LuSi2SrZn2 (space group P-3m1, no. 164) by optB88-vdW -> average volume per atom 21.3 Å³/atom
CuNiZr (space group I4mm, no. 107) by DFT (r2SCAN) -> frequency of the lowest Γ-point optical mode (negative values denote imaginary frequencies) 156.2 1/cm
ordered Cs0.8K0.2F (space group I4, no. 79) by DFT (LDA) (remark: doubtful: it includes the strain energy of another functional's geometry) -> E_form -2.86 eV/atom
PdSbSn (space group F-43m, no. 216) by DFT (PBEsol) -> frequency of the lowest Γ-point optical mode (negative values denote imaginary frequencies) 115.8 1/cm
monoclinic Cu2S3Si, +3.6% [001] uniaxial strain, lateral dimensions fixed by hybrid DFT (HSE06) -> calculated smallest direct gap 2.180 eV, E(ε) − E(0) 9.501 meV/atom, σ_uniaxial (tensile > 0) 4.611 GPa [observed: unstrained Cu2S3Si (Cc): band gap 2.56 eV (powder)]
Nb10SnPb (space group C2/m), -0.75% uniaxial strain along [100] by BEEF-vdW -> electronic DOS in a window of about ±0.4 eV centered on the Fermi energy 0.870 states/eV per atom, E(ε) − E(0) 0.494 meV/atom, σ_uniaxial (tensile > 0) -1.043 GPa
Au5Cr2Pt (space group I4/mmm, no. 139) by rVV10 -> net magnetization 1.10 μB per atom
Al3Ba2Si (space group P-6m2, no. 187) by PET-OMAD-S (machine-learned potential) -> incompressibility 40 GPa
As2CaMgRb2 (space group P-4m2, no. 115) by hybrid DFT (HSE06) -> calculated band gap Eg 1.79 eV
Mo2Te8TiW (space group Pmm2, no. 25), pressurized to 1 GPa by r²SCAN+rVV10 -> frequency of the lowest Γ-point optical mode (negative values denote imaginary frequencies) 26.65 1/cm
Hf4AlN2Te (space group P-6m2) by TM -> E_form -1.10 eV/atom
AuNi5Pd2 (space group Cmmm, no. 65) by PET-OMat-S (machine-learned potential) -> average volume per atom 12.9 Å³/atom